Computed values

Compound; Symmetry; System; measured; Theory; Remark; Result
orthorhombic ordered AlAs0.125P0.125Sb0.75; Amm2, No. 38; -; -; HSE06; -; calculated E_gap 1.39 eV
monoclinic ordered AlTe0.5Se0.25S0.25; Cm, No. 8; -; -; PET-OMAD-S (machine-learned potential); without LO-TO splitting; highest optical phonon frequency at Γ 433 cm⁻¹
monoclinic ordered GeS0.375Se0.25Te0.375; C2/m, No. 12; P = 1.5 GPa; -; r2SCAN; -; calculated Eg (direct) 0.188 eV
double perovskite Cs2CuBiCl6; Fm-3m, No. 225; -; -; SevenNet-l3i5 (machine-learned potential); -; lowest zone-center optical phonon frequency (negative if imaginary) 38.11 cm⁻¹
KYMn2O6; P-6m2; -; -; SevenNet-l3i5 (machine-learned potential); without LO-TO splitting; highest optical phonon frequency at Γ 665 cm⁻¹
CsRb3H4; Pm-3m; -; -; HSE06@PBE; -; calculated E_gap 3.37 eV
trigonal Cd2NF; P-3m1, No. 164; -; -; PET-MAD-S 1.6 (machine-learned potential); without LO-TO splitting; highest optical phonon frequency at Γ 452 cm⁻¹
tetragonal ordered InP0.5As0.5; P-4m2, No. 115; +1.5% equibiaxial strain in (001); -; PBE; -; volume per atom 28.3 Å^3/atom
trigonal ScGe2SbS5; P3m1, No. 156; -; -; LDA; -; volume per atom 20.0 Å^3/atom
trigonal ordered InTe0.25Se0.5S0.25; P3m1, No. 156; -; -; PBE0; -; calculated Eg (direct) 1.549 eV
monoclinic PtPdSi; Pm, No. 6; +1.5% equibiaxial strain in (001); -; PBEsol; -; "lattice constant a 6.483 Å; unit-cell parameter b 3.573 Å; lattice constant c 6.403 Å; ρ_calc 12.81 g cm⁻³; mean distance to the closest neighbouring atom 2.431 Å; min. Pt–1NN distance 2.367 Å"
trigonal ordered InTe0.5Se0.25S0.25; P3m1, No. 156; 0% unlike-species pairs, P3m1 ordering; -; PBE+D3(BJ); -; "lattice constant a 4.148 Å; lattice constant c 16.88 Å; ρ_calc 5.449 g cm⁻³; mean distance to the closest neighbouring atom 2.726 Å"
orthorhombic ordered Pb2SnSe2Te0.5S0.5; Amm2, No. 38; -; -; MACE-MPA-0 (machine-learned potential); -; heat of formation -0.48 eV/atom
monoclinic ordered Sn0.25Ge0.75Se0.5S0.5; Pm, No. 6; -; -; LDA; -; calculated E_gap 0.71 eV
Bi2Te3; -; 2D form, in-plane strain: +1%, biaxial; -; PBEsol; -; "strain-induced change in total energy 1.146 meV atom⁻¹; mean normal membrane stress (tension positive) 0.688 N/m"
monoclinic Mg2ZnO3; C2/m, No. 12; -0.75% equibiaxial strain in (001); -; PBE; -; calculated E_gap 2.72 eV
simple cubic Ge; -; -; -; PBE; -; "DOS near EF (about ±0.4 eV) 0.481 states/eV per atom; largest normal-mode wavenumber at the simulation cell's Brillouin-zone center 134.4 cm⁻¹"
orthorhombic HfTa2C3; Immm, No. 71; -0.5% equibiaxial strain in (001); -; LDA+SOC; -; calculated E_gap 0.00 eV
tetragonal LaFe2P2; I4/mmm, No. 139; -; a = 3.838, c = 11.006 Å (295 K); PBEsol; -; "ρ_calc 6.791 g cm⁻³; mean distance to the closest neighbouring atom 2.367 Å; lattice constant a 3.785 Å; lattice constant c 10.67 Å; average Fe-site bond length (4 nearest neighbors) 2.181 Å"
trigonal ordered Ge0.25Si0.75O2; P3, No. 143; -; -; HSE06@PBE; -; calculated E_gap 6.63 eV
cubic ordered Ta0.75Nb0.25C; Pm-3m, No. 221; -; -; r2SCAN+D3(BJ)+SOC; -; volume per atom 11.0 Å^3/atom
Sb2Se3; -; 2D form; -; HSE06@PBE; -; E_vac − E_CBM 4.79 eV
tetragonal BaLaScO4; I4mm, No. 107; -; -; GW (G0W0 from PBE); -; calculated E_gap 4.70 eV
SrBi2O4; -; 2D form, in-plane strain: +1.5%, biaxial; -; PBE+D3; -; ionization energy 4.74 eV
monoclinic NbW2Mo; C2/m, No. 12; 67% unlike-species pairs, C2/m ordering; -; PBEsol; -; "ρ_calc 14.46 g cm⁻³; mean distance to the closest neighbouring atom 2.739 Å; lattice constant a 5.492 Å; unit-cell parameter b 8.967 Å; lattice constant c 5.510 Å; β angle of the conventional unit cell 109.6 deg"
PtPdSe2S2; P21/c; +1.6% biaxial strain in the (001) plane; -; LDA; -; directionally averaged hole effective mass (harmonic mean) 0.712 m₀
ordered ZrSe1.5S0.5; -; 2D form; -; PBEsol; -; ionization energy 5.67 eV
tetragonal PdPtNi6; P4/mmm, No. 123; shear strain of +3.38% between the [001] and [110] directions; -; PBEsol; -; "DOS near EF (about ±0.2 eV) 1.578 states/eV per atom; spin polarization ratio near the Fermi energy -68.48 %; largest atomic spin magnetic moment 0.771 μ_B; strain-induced change in total energy 5.776 meV atom⁻¹; stress in shear 4.698 GPa"
tetragonal Na2La2Si3O10; I4/mmm, No. 139; -; -; SevenNet-l3i5+D3(BJ) (machine-learned potential); -; heat of formation -2.82 eV/atom
nordenskiöldine (CaB2SnO6); -; P = 12 GPa; -; rSCAN; -; effective mass of electrons 0.73 m₀
tetragonal PbF4; I4/mmm, No. 139; -; density = 6.7 g/cm³, a = 4.254 Å (powder, Guinier-de Wolff X-ray diffraction); PBE+D3(BJ); -; "ρ_calc 6.118 g cm⁻³; mean distance to the closest neighbouring atom 2.068 Å; lattice constant a 4.351 Å; average Pb-site bond length (6 nearest neighbors) 2.116 Å"
HfSi5N8; I-4; -; -; PBEsol; -; volume per atom 10.5 Å^3/atom